According to GGA-PBE, trigonal PtMoCSn (space group P3m1, trigonal) (under 12 GPa pressure) has a computed Eg of 0.00 eV. At the GGA-PBE level, monoclinic ZrNbRu2Si2 (space group Pm, monoclinic) (-2% axial strain in the [100] direction) shows a computed Eg of 0.00 eV. According to HSE06@PBE, hexagonal B2NAs (space group P-6m2, hexagonal) has a computed Eg of 0.63 eV. At the TPSS level, rhombohedral Zr2Ti2CN3 (space group R-3m, rhombohedral) ((0001) biaxial strain, ε∥ = +1.5%, ε⊥ = 0) shows a computed Eg of 0.00 eV. In the lab, Ga2PAs (alloy, F-43m) shows a band gap of 2.0 eV (300 K). According to PBE0@PBE, Ga2PAs (space group P3m1) (P3m1 order with 17% unlike pairs) has a computed Eg of 2.56 eV. According to HSE, Mg2TiO4 (space group Fd-3m) (on the lattice of Mg2SiO4) has a computed Eg of 6.59 eV. In experiments on ScNbO4 (monoclinic wolframite-type, P2/c), the band gap is 4.8 eV (powder, UV-vis diffuse reflectance). According to GW (G0W0@PBE), tetragonal ScNbO4 (space group P-4m2, tetragonal) has a computed Eg of 2.92 eV. At the HSE06@PBE level, Cd3S2Se (space group P3m1) shows a computed Eg of 1.53 eV. In experiments on Cs2LiVO4 (Cmc21), the band gap is 3.7 eV (orthorhombic Cmc21, powder, UV-vis-NIR diffuse reflectance). According to GGA-PBEsol, Cs2LiVO4 (space group Cmc21) has a computed Eg of 3.98 eV. Experiment gives unstrained Mg2SnS4 (orthorhombic, Pnma) a band gap of 2.05 eV (approximate). At the HSE06@PBE level, olivine-type Mg2SnS4 (+2.4% axial strain in the [010] direction) shows a computed Eg of 3.06 eV. According to DFT-LDA, monoclinic Cd4SeTe3 (space group Cm, monoclinic) has a computed Eg of 0.29 eV. Measurements on HfTiO4 (orthorhombic, Pbcn) find an optical gap of 3.42 eV (nanostructure, nanocrystalline sputtered film, allowed indirect transition, optical transmission). According to HSEsol, tetragonal HfTiO4 (space group I-4m2, tetragonal) (sheared by +1.5% between the [110] and [001] axes) (remark: doubtful: the cells may differ in a second way, such as a distortion that only some of them made, so their differences needn't come from the stated change) has a computed Eg of 3.99 eV. According to GW (G0W0@PBEsol), hexagonal Ga2SeS (space group P-6m2, hexagonal) has a computed Eg of 1.92 eV. According to DFT-LDA, monoclinic HfTi2VO8 (space group P2, monoclinic) (-1% axial strain in the [010] direction) has a computed Eg of 0.00 eV. At the WC level, trigonal CoNiGe (space group P3m1, trigonal) shows a computed Eg of 0.00 eV. When CdS (F-43m) is measured, the band gap is 2.5 eV (cubic, direct). At the HSE level, hawleyite (CdS) shows a computed Eg of 1.73 eV.